{"formula": "CuLa2", "sg": "P-3m1, #164", "xc": "SCAN", "volume [Å³/atom]": 30}
{"formula": "ScB3As4", "sg": "P-4m2, #115", "xc": "PET-MAD-S 1.6 (machine-learned potential)", "lowest optical phonon at the zone centre (negative if imaginary) [cm⁻¹]": 43.33}
{"formula": "SrBrCl", "sg": "F-43m, #216", "xc": "r2SCAN", "shear modulus (Hill average) [GPa]": 10.70, "Young's modulus (Hill average) [GPa]": 29.07, "highest zone-centre vibration of the computed cell [cm⁻¹]": 168.5, "energy of mixing from SrCl2 and SrBr2 in the Fm-3m structure [meV/atom]": 16.23, "Poisson's ratio (Hill average)": 0.358, "longitudinal speed of sound in a polycrystal [km/s]": 3.671}
{"formula": "TlPtTiLi", "sg": "F-43m, #216", "xc": "WC", "calculated band gap [eV]": 0.9}
{"formula": "GaRh2CaSi", "sg": "I4mm, #107", "case": "at a pressure of 5 GPa", "xc": "HISS+SOC", "density of states within about 0.2 eV of the Fermi level [states/eV per atom]": 0.280}
{"formula": "Ge4S2Se5Te", "sg": "P3m1, #156", "xc": "HISS+SOC", "density of states within about 0.4 eV of the Fermi level [states/eV per atom]": 0.190}
{"formula": "Zn2Hg3CdSe6", "sg": "P3m1, #156", "case": "constrained to the CdHg3Zn2S6 lattice", "xc": "r²SCANh", "calculated smallest direct gap [eV]": 0.915}
{"formula": "SrSe2", "sg": "C2/c, #15", "xc": "B3PW91", "calculated band gap [eV]": 1.9}
{"formula": "silver", "case": "biaxial ε_∥ = +0.75%, (110) plane", "xc": "r²SCAN+D4", "calculated band gap [eV]": 0.0, "measured": "unstrained Ag (Fm-3m): band gap 0 eV (a metal, no gap)"}
{"formula": "MgCu2SnTe4", "sg": "I-42m", "xc": "HSE06", "calculated band gap [eV]": 1.0}
{"formula": "Ga3As2Sb", "sg": "Cm, #8", "xc": "HSE12", "calculated smallest direct gap [eV]": 0.650}
{"formula": "GaPd2SrP", "sg": "I4mm, #107", "xc": "HSE06", "volume [Å³/atom]": 19}
{"formula": "Ca2InNi2", "sg": "Immm", "xc": "r2SCAN", "volume [Å³/atom]": 21}
{"formula": "Zn4Cu6VTa", "sg": "I4/mmm, #139", "case": "at a pressure of 5 GPa", "xc": "PBEsol+DMFT", "largest lasting moment of a d shell in the paramagnet [μB]": 0.512, "largest instantaneous moment of a d shell [μB]": 1.958, "mass enhancement of the quasiparticles": 1.169}
{"formula": "Mo2W", "sg": "P-1, #2", "case": "biaxial ε_∥ = -3%, (010) plane", "xc": "r2SCAN", "density of states within about 0.2 eV of the Fermi level [states/eV per atom]": 0.522, "energy relative to the unstrained cell [meV/atom]": 46.30, "mean in-plane stress, positive in tension [GPa]": -16.07}
{"formula": "MgHgZnCdTe4", "sg": "Cm", "case": "-3% biaxial strain in the (010) plane, other dimensions held", "xc": "PBEsol+D3", "energy relative to the unstrained cell [meV/atom]": 16.41, "mean in-plane stress, positive in tension [GPa]": -2.520}
{"formula": "Sn5SSe2Te2", "sg": "R3m, #160", "xc": "PBEsol", "remark": "without LO-TO splitting", "highest zone-center phonon [cm-1]": 193}
{"formula": "Zr4Si2CN", "sg": "P-3m1, #164", "case": "biaxial ε_∥ = -0.75%, (0001) plane", "xc": "HSE06", "lowest optical phonon at the zone centre (negative if imaginary) [cm⁻¹]": 88.39}
{"formula": "AlMoV4", "sg": "P4/mmm, #123", "xc": "HISS", "volume [Å³/atom]": 14}
{"formula": "SnHfO4", "sg": "Cmmm, #65", "case": "at a pressure of 2.5 GPa", "xc": "sX-LDA", "calculated band gap [eV]": 4.4}
{"formula": "TaLiSe2", "sg": "P-6m2, #187", "xc": "PBEsol", "lowest optical phonon at the zone centre (negative if imaginary) [cm⁻¹]": 155.5, "mean electronic relative permittivity": 12.11, "long-wavelength refractive index (mean over directions)": 3.481}
{"formula": "Pd5PtAs", "sg": "P4/mmm, #123", "xc": "LDA", "calculated band gap [eV]": 0.0}
{"formula": "AgNiTe", "sg": "P4/nmm, #129", "case": "constrained to the NiCuTe lattice", "xc": "HSE06", "density of states within about 0.2 eV of the Fermi level [states/eV per atom]": 0.293}
{"formula": "PbMnLa", "sg": "P4/nmm, #129", "xc": "PBEsol", "remark": "not the ground state", "density [g/cm³]": 8.570, "mean distance to the nearest neighbour [Å]": 2.951, "lattice constant a [Å]": 4.636, "lattice constant c [Å]": 7.230, "mean distance from the Pb site to its 4 nearest neighbours [Å]": 2.814}